According to r2SCAN meta-GGA, Cu2HgIn2Se4S [Cm] has a calculated band gap of 0.00 eV. According to PBE0-1/3, kesterite CZGeS [I-4] has a calculated band gap of 3.39 eV. As measured, Cu2ZnGeS4 (I-4) has a band gap of 2.11 eV (10 K, optical transmission).